Calculated properties

Task: estimate the DFT (r2SCAN) result for BaAg2Sb2 in #139.
Answer: ΔEf -0.58 eV/atom

When HgIn2Se4 (I-4) is measured, the volume is 28.00 Å³/atom (diffraction).
Q: What does hybrid DFT (HSE06) give for HgIn2Se4 in #82?
A: The V/N is 29.6 Å3/atom.

Q: What does r2SCAN+U give for Ni2CrSbO6 in R3?
A: The max. atomic moment is 2.39 μB, the saturation magnetization is 0.11 T and the FM stabilisation energy against the most favourable competing order is -42 meV per magnetic atom.

Q: What does DFT (PBEsol) give for LaIrS6 in R-3?
A: The magnetic moment per atom is 0.00 μB/atom.

In the lab, Li2MoO4 (R-3) shows a formation enthalpy of -1520 kJ/mol (298.15 K, National Bureau of Standards evaluation of thermochemical measurements).
Task: estimate the DFT (r2SCAN) result for Li2MoO4 in #111.
Answer: ΔEf -2.25 eV/atom

Task: estimate the DFT (PBEsol) result for Na2Ag2Sn in R-3m.
Answer: theoretical density 6.02 g/cm³ and N(EF) 0.25 per eV per atom

Task: estimate the r2SCAN+rVV10 result for KBeBO3 in #176.
Answer: V/N 12.3 Å3/atom

Q: What does r2SCAN+rVV10 give for K2TeI2Cl4 in C2/m (remark: without LO-TO splitting)?
A: The highest optical phonon frequency at Γ is 264 cm^-1.

Task: estimate the DFT (r2SCAN) result for Li4FeSb2 in #93.
Answer: V/N 18.3 Å3/atom

Q: What does hybrid DFT (HSE06) give for HgHf(BO3)2 in #148?
A: The theoretical VBM–CBM gap is 4.02 eV.

Task: estimate the DFT (r2SCAN) result for Na2CaZrO4 in #1.
Answer: ΔEf -2.85 eV/atom

Task: estimate the r2SCAN+rVV10 result for CaTl2 in #194.
Answer: magnetic moment per atom 0.00 μB/atom

Q: What does a constant relaxation time in r2SCAN with spin-orbit coupling give for RbNbBr6 in I-4 (temperature: 600, doping: 21)?
A: The n-type Seebeck coefficient S (CRTA, n = 10²¹ cm⁻³, T = 600 K) is -172 uV/K and the Seebeck coefficient at 600 K and a hole concentration of 10²¹ cm⁻³ in the constant relaxation time approximation is 179 uV/K.

Q: What does r2SCAN+rVV10 give for BaNH in Pnma?
A: The V/N is 17.0 Å3/atom.

Q: What does DFT (r2SCAN) give for NaHf2S4 in P2/m?
A: The lowest of the three principal plasma energies is 0.92 eV, the solar absorptivity of a planar surface is 67 %, the Q_LSP (−ε′/ε″) at 633 nm is 0.00, the R(633 nm) is 13 %, the visible light transmittance of a film 10 nm thick is 90 % and the ΔR between polarizations at 633 nm is 8 points.

In the lab, YbPd (Pm-3m) shows a volume of 20.48 Å³/atom (diffraction).
Task: estimate the r2SCAN+rVV10 result for CsCl-type YbPd.
Answer: V/N 20.4 Å3/atom